In4PAs2Sb (Pmm2, no. 25); PBE+D3(BJ); ΔH_f: -0.14 eV per atom
TaB (Fm-3m); PBE; ΔH_f: -0.66 eV per atom
SnGeSe4 (C2/m); r2SCAN+rVV10 (remark: doubtful: it includes the strain energy of another functional's geometry); ΔH_f: -0.29 eV per atom
Na4HF3 (Pm-3m, no. 221); r2SCAN+D3(BJ); ΔH_f: -2.31 eV per atom
FeB-type hafnium monosilicide; PBEsol; ΔH_f: -0.90 eV per atom; vs experiment: formation enthalpy -142 kJ/mol, or -0.737 eV/atom (298 K)
SnZrSr2O6 (C2/m, no. 12); MACE-MPA-0+D3(BJ) (machine-learned potential); ΔH_f: -3.02 eV per atom
MoHfCN (P3m1, no. 156); LDA (remark: doubtful: it includes the strain energy of another functional's geometry); ΔH_f: -0.98 eV per atom
AuCdSb (F-43m); PBE; ΔH_f: -0.12 eV per atom
Ga5P2As2Sb (Cm); LDA (remark: doubtful: it includes the strain energy of another functional's geometry); ΔH_f: -0.31 eV per atom
GaInP2 (Amm2, no. 38); PBE+D3 (remark: doubtful: it includes the strain energy of another functional's geometry); ΔH_f: -0.33 eV per atom
AgCa (Cmcm, no. 63); LDA (remark: doubtful: it includes the strain energy of another functional's geometry); ΔH_f: -0.33 eV per atom; vs experiment: formation enthalpy -56 kJ/mol (by solution calorimetry)
Pa3Sb4 (I-43d, no. 220); PBEsol; ΔH_f: -0.53 eV per atom
GaAlInSc2N5 (Imm2, no. 44); LDA; ΔH_f: -1.46 eV per atom
defect chalcopyrite CdIn2Se4 (I-4); r2SCAN; ΔH_f: -0.73 eV per atom
SnGeO4 (P2, no. 3); SevenNet-0 (machine-learned potential); ΔH_f: -1.50 eV per atom
GaIn2AsP2 (P4mm, no. 99); PBE; ΔH_f: 0.02 eV per atom
ZnCuSe2 (R3m, no. 160); PW91 (remark: doubtful: it includes the strain energy of another functional's geometry); ΔH_f: -0.39 eV per atom
GaAlB2N4 (P3m1); r2SCAN (remark: doubtful: it includes the strain energy of another functional's geometry); ΔH_f: -0.78 eV per atom
TaWS2Se2 (P-6m2); vdW-DF-cx (remark: doubtful: it includes the strain energy of another functional's geometry); ΔH_f: -0.91 eV per atom
alpha-zirconium monosilicide; LDA (remark: doubtful: it includes the strain energy of another functional's geometry); ΔH_f: -1.01 eV per atom; vs experiment: formation enthalpy -37 kcal/mol (FeB type, 298 K)
Au4O3S3 (C2, no. 5); PBEsol (remark: doubtful: it includes the strain energy of another functional's geometry); ΔH_f: 0.05 eV per atom
YNbO4 (P21); r2SCAN; ΔH_f: -3.37 eV per atom
TiHfZr2O8 (Immm, no. 71); MACE-MPA-0 (machine-learned potential); ΔH_f: -3.43 eV per atom
orthorhombic KCNS; MACE-MPA-0 (machine-learned potential); ΔH_f: -0.50 eV per atom; vs experiment: formation enthalpy -200.2 kJ/mol (298 K)
Nb2Mo2HfC5 (Imm2, no. 44); PET-MAD-S 1.6 (machine-learned potential); ΔH_f: -0.47 eV per atom
Si8GeCSn6 (Amm2, no. 38); PET-MAD-S 1.6 (machine-learned potential); ΔH_f: 0.27 eV per atom
GaAlN2 (Cm, no. 8); MACE-MPA-0 (machine-learned potential); ΔH_f: -1.00 eV per atom
MoW6N7 (P-6m2, no. 187); PET-MAD-S 1.6 (machine-learned potential); ΔH_f: -0.23 eV per atom
In2Au (Fm-3m, no. 225); LDA (remark: doubtful: it includes the strain energy of another functional's geometry); ΔH_f: -0.22 eV per atom; vs experiment: formation enthalpy -18 kcal/mol (298.15 K)
NiPdGeSi (Pmc21, no. 26); PBEsol (remark: doubtful: it includes the strain energy of another functional's geometry); ΔH_f: -0.49 eV per atom
Al2GaEuAs (P3m1, no. 156); MACE-MPA-0 (machine-learned potential); ΔH_f: -0.43 eV per atom
BaPtSi3 (I4mm); RPBE (remark: doubtful: it includes the strain energy of another functional's geometry); ΔH_f: -0.52 eV per atom